LaBi2FeO6 in R3, at 15 GPa by LAK → net spin moment 0.50 μB/atom
RbNiRe2O8 in P-3 by PBE+U → net spin moment 0.08 μB/atom
FeNi2 in I4/mmm by DFT (PBEsol) → net spin moment 1.28 μB/atom; vs experimental value: FeNi2 (alloy, Fm-3m): saturation moment per atom 1.444 μB (2 K, SQUID)
VFe2Be in Fm-3m by TPSS → net spin moment 0.22 μB/atom
CoRhAl in Pmmm by DFT (r2SCAN) → net spin moment 0.81 μB/atom
RbCoAsO4 in Pna21 by DFT (r2SCAN) → net spin moment 0.43 μB/atom
LaAgV2O6 in P4/mmm, at 8 GPa by optB88-vdW → net spin moment 0.12 μB/atom
Pb2NiZn7O10 in P3m1 by PBE+U → net spin moment 0.10 μB/atom
V2Nb in P-3m1, on the lattice of Ti2Nb by DFT (PBE) → net spin moment 0.15 μB/atom
AgCoHfF7 in Cmcm by PBE+U → net spin moment 0.30 μB/atom
Ba3Fe2O5Se in P4/mmm by r²SCAN+rVV10 → net spin moment 0.84 μB/atom
thortveitite-type Mn2V2O7 by DFT (r2SCAN) → net spin moment 0.91 μB/atom
MnHfO3 in R3c by DFT (PBE) (remark: not the ground state) → net spin moment 1.00 μB/atom
BaMn4InO7 in Cmc21 by PBE+U → net spin moment 0.01 μB/atom
ZrCrNbN3 in Imm2 by DFT (PBEsol) → net spin moment 0.34 μB/atom
BaCaV2O6 in P4/mmm, spins alternating (001) planes by DFT (PBE) (remark: doubtful) → net spin moment 0.00 μB/atom